Simulation summary

At the HSE06 level, RbC8 (space group Fddd) shows a volume of 13.3 Å³/atom.

In experiments on Co2FeSi (Fm-3m), a = 5.636 Å. According to PBEsol, Heusler Co2FeSi has a lattice constant a of 5.549 Å.

Experiment gives Fe2O3 (R-3c) an ordered moment of 4.9 μB (hematite, for Fe, bulk). At the RPBE level, alpha-Fe2O3 (space group R-3c) shows a spin moment of Fe of 3.43 μB.

Measurements on LuPO4 (I41/amd) find a bulk modulus of 169.3 GPa (Hill average of elastic constants measured by Brillouin scattering). At the r2SCAN+rVV10 level, zircon-type lutetium phosphate (space group I4_1/amd) shows a bulk modulus of 169 GPa.

At the optB88-vdW level, BaGa4Se7 (space group Pc) shows a formation energy of -0.89 eV/atom.

At the G₀W₀@r2SCAN, plus r2SCAN's shift by spin-orbit coupling level, CsPbI2Br (space group Pnma) (after r2SCAN+rVV10 structural relaxation) shows a computed band gap of 2.16 eV.

Experiment gives FeBO3 (R-3c) a = 4.628, c = 14.488 Å (calcite type, 298 K, X-ray powder diffraction). At the rev-vdW-DF2 level, calcite-type iron borate shows a lattice constant a of 4.641 Å and a lattice constant c of 14.430 Å.

As measured, CaMg(CO3)2 (R-3) has a refractive index of 1.64 (dolomite, orientation-averaged, visible, relative to air) and a size of the birefringence of 0.176 (dolomite, at 589 nm). According to revPBE, dolomite CaMg(CO3)2 (space group R-3) (remark: of the electrons alone, at long wavelengths) has a refractive index of 1.64 and a birefringence of 0.186.

At the MS2 level, inverse spinel magnesium indium sulfide (space group Imma) shows a bulk modulus of 74 GPa.

At the an optimally tuned hybrid with spin-orbit coupling level, Pb2VO2(SeO3)2Cl (space group P2_1) (with r2SCAN cell and atomic positions) shows a computed least direct gap of 3.19 eV.

As measured, Li3N (P6/mmm) has a = 3.648, c = 3.875 Å (293 K, powder X-ray diffraction). According to HSE06, Li3N (space group P6/mmm) has a lattice constant a of 3.595 Å and a lattice constant c of 3.839 Å.

In the lab, ZrNi5 (F-43m) shows a Debye temperature of 485 K (AuBe5 type). According to PBEsol, AuBe5-type ZrNi5 (space group F-43m) has a longitudinal speed of sound of 6.18 km/s, a transverse speed of sound of 3.31 km/s and a Debye temperature of 481 K.

According to G₀W₀@r2SCAN, plus r2SCAN's shift by spin-orbit coupling, Cs2Sb (space group Pnma) (after r2SCAN+rVV10 structural relaxation) has a computed least direct gap of 1.23 eV.

According to revPBE, pyrochlore Cd2Re2O7 has a formation energy of -1.22 eV/atom.

In experiments on TeO2 (P41212), the static permittivity is 23.4 (single crystal, 298 K). At the PBE+D3 level, paratellurite (tellurium dioxide) shows a static dielectric constant of 26.0.

In the lab, LiBr (Fm-3m) shows a band gap of 7.95 eV (NaCl structure). At the LC-ωPBE level, rock-salt lithium bromide (with r2SCAN cell and atomic positions) shows a computed least direct gap of 11.27 eV.